LDA gives an atomically thin sheet of BiSbSeTe$_{2}$ (2L, θ = 180°, Te atop Se) a calculated E$_{g}$ of 0.45 eV.
LDA gives SnTiSrBaO$_{6}$ in P4/mmm ((2+2) SL) a directional harmonic mean hole mass ⟨1/m$_{h}$*⟩⁻¹ of 1.401 m₀.
LDA gives NiCoPd$_{2}$Ge$_{2}$Si$_{2}$ in Pm ((1+1) SL) a mean density of states in a window of roughly ±0.4 eV centred on E$_{F}$ of 0.315 states/eV per atom.
PET-MAD-S 1.6 (machine-learned potential) predicts that PbSnSTe in P4/mmm has a volume of 30.2 Å³ per atom.
PET-OMat-S (machine-learned potential) gives C15 Ir$_{2}$Y in Fd$\bar{3}$m a volume of 18.1 Å³ per atom. In the lab, it shows a volume of 17.75 Å³/atom (diffraction).
MACE-MPA-0 (machine-learned potential) gives W6ReMo in Pmmm (2 + 2 superlattice) a G$_{Hill}$ of 90.49 GPa, a Young's modulus (Voigt–Reuss–Hill average) of 247.2 GPa, a Poisson's ratio (Voigt–Reuss–Hill average) of 0.366, a longitudinal wave speed c$_{L}$ in a polycrystal of 4.895 km/s, an aggregate shear-wave velocity V$_{S}$ of 2.251 km/s and a Debye temperature from elastic constants of 299.0 K.
PBEsol predicts that Mo$_{2}$P$_{2}$O in R$\bar{3}$m has a ρ of 5.062 g/cm³, a ⟨d$_{NN}$⟩ of 2.075 Å, an a-axis length of 4.040 Å, a c-axis lattice parameter of 18.79 Å and a P–neighbour distance averaged over the 4 closest atoms of 2.376 Å.
LDA gives SnK$_{2}$GeSb$_{2}$ in P3m1 ((1+1) SL) a heat of formation of -0.30 eV per atom.
revPBE predicts that Ni$_{2}$FeMnGe$_{2}$ in P$\bar{3}$m1 ((1+1) SL) has a magnetic moment of 0.94 μB/atom.
PBE+D3(BJ) predicts that MoWS$_{2}$Se$_{2}$ in P3m1 has an a-axis length of 3.214 Å, a c-axis lattice parameter of 12.40 Å, a ρ of 7.512 g/cm³, a ⟨d$_{NN}$⟩ of 2.448 Å and a Se–neighbour distance averaged over the 3 closest atoms of 2.529 Å.
LDA predicts that an atomically thin sheet of ordered GaTe$_{0.5}$Se$_{0.5}$ (remark: doubtful) has a CBM depth below vacuum of 4.31 eV.
r2SCAN gives ordered SnSe$_{0.5}$S$_{1.5}$ in C2 a calculated E$_{g}$ of 2.14 eV.
PBEsol gives FeZnLi$_{4}$O$_{4}$ in P$\bar{3}$m1 ((2+2) SL) a ρ of 4.117 g/cm³, a ⟨d$_{NN}$⟩ of 1.951 Å, an a-axis length of 3.100 Å, a c-axis lattice parameter of 20.64 Å, a Fe–neighbour distance averaged over the 6 closest atoms of 2.184 Å and a Zn–neighbour distance averaged over the 6 closest atoms of 2.172 Å.
r2SCAN predicts that indium in P6$_{3}$/mmc has an a-axis length of 3.334 Å, a c-axis lattice parameter of 10.96 Å, a ρ of 7.226 g/cm³, a ⟨d$_{NN}$⟩ of 3.334 Å and an In–neighbour distance averaged over the 12 closest atoms of 3.342 Å. In the lab, In (distorted ccp, I4/mmm) shows a density of 7.31 g/cm³.
PBEsol predicts that Cu$_{4}$NbTaTi$_{2}$ in P4/mmm (remark: doubtful) has a mean density of states in a window of roughly ±0.4 eV centred on E$_{F}$ of 1.005 states/eV per atom.
rev-vdW-DF2 predicts that an atomically thin sheet of iridium oxide (two monolayers in the same orientation, oxygen above oxygen) has an E$_{vac}$ − E$_{F}$ of 6.70 eV.
PET-OMat-S (machine-learned potential) gives CoMnFe$_{2}$B$_{4}$ in Pm ((1+1) SL) a Debye temperature from elastic constants of 758.2 K.
WC gives ThPS in P4/nmm (remark: doubtful: the cells may differ in a second way, such as a distortion that only some of them made, so their differences needn't come from the stated change) a mean density of states in a window of roughly ±0.4 eV centred on E$_{F}$ of 0.334 states/eV per atom.
PBEsol predicts that HfSiC$_{2}$ in P6$_{3}$mc has a heat of formation of -0.06 eV per atom.
PBEsol gives PdPt$_{3}$Si$_{2}$Ge$_{2}$ in P1 ((2+2) SL) a volume of 15.5 Å³ per atom.
PBE predicts that Y$_{2}$Ca$_{2}$RbCsTe$_{6}$ in C2/m ((2+2) SL) has a Cs–neighbour distance averaged over the 13 closest atoms of 4.311 Å and a Rb–neighbour distance averaged over the 13 closest atoms of 4.293 Å.
r2SCAN gives rhodium germanide in Pnma a mean density of states in a window of roughly ±0.4 eV centred on E$_{F}$ of 0.416 states/eV per atom.
PW91+U gives Tl$_{4}$EuSr in P$\bar{6}$m2 ((1+1) SL) (remark: doubtful) a mean density of states in a window of roughly ±0.4 eV centred on E$_{F}$ of 0.280 states/eV per atom and a spin polarization around the Fermi energy of 11.57 %.
PBE+D3(BJ) gives an atomically thin sheet of zirconium disulfide a heat of formation of -1.59 eV per atom.